Simulation summary

Compound; Symmetry; System; Functional; Remark; Result; expt.
SiCO4; P2; -2.4% isotropic strain within the (010) plane; DFT (PBEsol); doubtful; hole mass (harmonic mean over directions) 4.394 m_e; -
Ge3SiO8; Cmmm; +1.5% equibiaxial strain in (100), other strain components zero; AM05; -; hole mass (harmonic mean over directions) 1.355 m_e; -
Ge5SiN8; F-43m; -; PBE+D3(BJ); -; hole mass (harmonic mean over directions) 0.696 m_e; -
Ga2ScAlO6; P1; +1.5% isotropic strain within the (100) plane; DFT (r2SCAN); -; "hole mass (harmonic mean over directions) 3.478 m_e; energy relative to the unstrained cell 3.304 meV/atom; mean in-plane stress, positive in tension 3.213 GPa"; -
NaZnHBr2; Pmmm; external pressure of 15 GPa; DFT (PBEsol); -; hole mass (harmonic mean over directions) 0.658 m_e; -
Sn3SSe5; P3m1; -3% [0001] uniaxial strain; DFT (PBE); doubtful: the gap is so narrow that the bands may be inverted; hole mass (harmonic mean over directions) 0.432 m_e; -
HgNI; P21/c; external pressure of 4 GPa; DFT (r2SCAN); -; hole mass (harmonic mean over directions) 0.358 m_e; -
BaZrSi2O7; Imma; -; DFT (PBEsol); -; hole mass (harmonic mean over directions) 1.076 m_e; -
In3Al4P5As2; Cm; -; DFT (PBE); -; hole mass (harmonic mean over directions) 0.389 m_e; -
ScInN2; P4/mmm; -; DFT (r2SCAN); doubtful; hole mass (harmonic mean over directions) 0.530 m_e; -
2H-tungsten(IV) selenide; -; +2% [1-100] uniaxial strain; optB88-vdW; -; hole mass (harmonic mean over directions) 0.753 m_e; WSe2 (1H monolayer, P63/mmc): hole mass = 0.42 m_e (monolayer, doped, scanning SET compressibility)
Pb3SnTi2O9; P4mm; -; DFT (PBE); -; hole mass (harmonic mean over directions) 0.709 m_e; -
Ge2ZrSiO6; Pmm2; -; DFT (PBEsol); -; hole mass (harmonic mean over directions) 0.579 m_e; -
LiAlC; P63/mmc; -; PBE+D3(BJ); doubtful; hole mass (harmonic mean over directions) 0.603 m_e; -
open-framework elemental silicon (Si24); Cmcm; under uniaxial strain of -3.6% in the [010] direction, other dimensions fixed; vdW-DF-C09; doubtful: the gap is so narrow that the bands may be inverted; hole mass (harmonic mean over directions) 0.292 m_e; unstrained Si (Fd-3m): hole mass = 0.5 m_e (single effective mass)
Al2TaNbO8; Cm; -1.5% isotropic strain within the (001) plane; WC; -; "hole mass (harmonic mean over directions) 2.563 m_e; energy relative to the unstrained cell 6.601 meV/atom; mean in-plane stress, positive in tension -6.107 GPa"; -
BaCaSn2O6; P4/mmm; -; DFT (PBE); doubtful; hole mass (harmonic mean over directions) 2.095 m_e; -
In8TeSSe6; R3m; -; r²SCAN+D3(BJ); -; hole mass (harmonic mean over directions) 0.207 m_e; -
ScGa2N3; Imm2; -; DFT (r2SCAN); doubtful; hole mass (harmonic mean over directions) 1.984 m_e; -
InAsO4; P3121; -; DFT (PBEsol); doubtful; hole mass (harmonic mean over directions) 5.620 m_e; -
InPS4; I-4; +3% [100] uniaxial strain; DFT (LDA); -; hole mass (harmonic mean over directions) 0.960 m_e; -
WMoO6; Cmm2; -; DFT (PBE); doubtful; hole mass (harmonic mean over directions) 1.747 m_e; -
wurtzite BP; P63mc; +1% biaxial strain in the (0001) plane; DFT (r2SCAN); -; "hole mass (harmonic mean over directions) 0.340 m_e; energy relative to the unstrained cell 3.307 meV/atom; mean in-plane stress, positive in tension 4.651 GPa"; -
Ge3Si3N8; C2; -; RPBE+D3; doubtful; hole mass (harmonic mean over directions) 1.408 m_e; -
rhombohedral BiFeO3; R3c; -; DFT (PBEsol); -; "hole mass (harmonic mean over directions) 3.083 m_e; largest spin moment on one atom 3.610 μB"; ordered moment = 4.11 μB (rhombohedrally distorted perovskite, single crystal, for Fe)
In2GeSiO7; Cm; +1.5% biaxial strain in the (001) plane; DFT (r2SCAN); doubtful; hole mass (harmonic mean over directions) 1.755 m_e; -
2H-WS2; P63/mmc; -0.75% uniaxial strain along [11-20]; r²SCAN+D3(BJ); -; "hole mass (harmonic mean over directions) 0.654 m_e; energy relative to the unstrained cell 0.782 meV/atom; uniaxial stress, positive in tension -1.877 GPa"; WS2 (single layer, P63/mmc): hole mass = 0.39 m_e (monolayer, film, 300 K, parabolic fit of ARPES bands)
AgNbCl6; -; two-dimensional (2D) nanosheet, cell parameters taken from NaNbCl6; DFT (r2SCAN); doubtful; hole mass (harmonic mean over directions) 2.655 m_e; -
ScZnAlO4; R3m; -; PW91; doubtful; hole mass (harmonic mean over directions) 1.957 m_e; -
Zn2GaAl3O8; Cm; -0.75% biaxial strain in the (001) plane; PBEsol+D3(BJ); -; hole mass (harmonic mean over directions) 1.560 m_e; -
scandium orthoaluminate (ScAlO3); R3; -0.5% isotropic strain within the (0001) plane; DFT (PBEsol); doubtful; hole mass (harmonic mean over directions) 3.416 m_e; -
TaNbV2O10; Amm2; +1% isotropic strain within the (001) plane; DFT (PBE); doubtful; hole mass (harmonic mean over directions) 2.093 m_e; -